crystal	symmetry	case	theory	computed smallest direct gap [eV]	expt.
ordered Sn0.125Si0.875	R3m	-	mBEEF	0.878	-
Rb2H2S	C2/c	-	HSE06	4.457	-
BSH	P21/m	-	evGW@r2SCAN	6.217	-
Pb2CdSn3Se6	C2/m	-	r2SCAN0	1.507	-
BaSrAg2P2	P-3m1	-	CAM-B3LYP	3.432	-
zinc-blende MgO	-	-	evGW0@PBEsol	6.338	MgO (rock-salt, Fm-3m): band gap 7.8 eV (approximate)
SiSSe	Ima2	(010) in-plane biaxial strain of -1%	r2SCAN+D3(BJ)	2.858	-
sodium sulfide (NaS)	P-1	at the lattice parameters of NaSe	r2SCAN0	3.710	-
cesium thallium vanadium selenide (Cs2TlVSe4)	I-42m	-	HSE06	2.582	-
ordered Mg0.5Zn0.5O	P-3m1	+1% strain applied along the [0001] axis	LDA	2.305	Mg0.5Zn0.5O (alloy, P63mc): band gap 4.5 eV (film)
ordered AgAlS0.5Te0.5Se	C2	-	vdW-DF-cx	1.253	-
ordered Ge0.5Si0.5O2	I-4	at the lattice parameters of SnSiO4	TASK	6.516	-
AlBN2	Pmn21	at 12 GPa	DD-RSH-CAM	6.984	-
RhAlI6	C2	-	mBEEF	1.932	-
ordered ZnS0.25Se0.25Te0.5	Cm	-	DD-r2SCANH	1.663	-
cesium rubidium tin oxide (CsRbSn2O3)	C2	at the lattice parameters of CsKSn2O3	PBEsol	1.262	-